Calculated properties

orthorhombic SnO (Pmn21) by r2SCAN+rVV10 => lattice parameter a 3.303 angstrom, lattice parameter b 5.763 angstrom, mass density 5.880 g/cm^3, mean distance to the closest neighbouring atom 2.117 angstrom, min. O–1NN distance 2.117 angstrom, longest O bond length in the first coordination shell 2.127 angstrom; vs observed: SnO (P4/nmm): density 6.5 g/cm³
tetragonal SnSrK2S4 (I-42m), -4.5% biaxial strain in the (001) plane by r2SCAN+D3(BJ) (remark: without LO-TO splitting) => highest optical phonon frequency at Γ 340 cm-1
Sn7C (P-43m), +4.5% shear strain between [001] and [110] by DFT-PBEsol => density of states N(E) averaged over approximately E_F ± 0.2 eV 0.382 states/eV per atom, strain energy E_s 3.745 meV atom⁻¹, σ_shear 0.883 GPa
L12 Ni3Cr (Pm-3m) by OFR2 => magnetic moment 0.55 μB per atom
zincblende MgTe, +1% uniaxial strain along [110] by PET-OMAD-S (machine-learned potential) => cell volume per atom 33.4 Å3/atom; vs observed: unstrained MgTe (P63mc): volume 32.42 Å³/atom (diffraction)
Heusler GaMnCo2 (Fm-3m) by hybrid DFT (HSE06) (remark: doubtful) => formation energy from the elements -0.26 eV/atom; vs observed: formation enthalpy -120 kJ/mol, or -0.312 eV/atom (powder, 298 K, high-temperature direct synthesis calorimetry)
hexagonal PbMn3 (P63/mmc) by vdW-DF2 => formation energy from the elements 0.45 eV/atom
orthorhombic SnHgAg2S2Te2 (Fmm2) by DFT (r2SCAN) => lattice parameter a 8.495 angstrom, lattice parameter b 8.901 angstrom, lattice parameter c 12.34 angstrom, mass density 6.084 g/cm^3, mean distance to the closest neighbouring atom 2.583 angstrom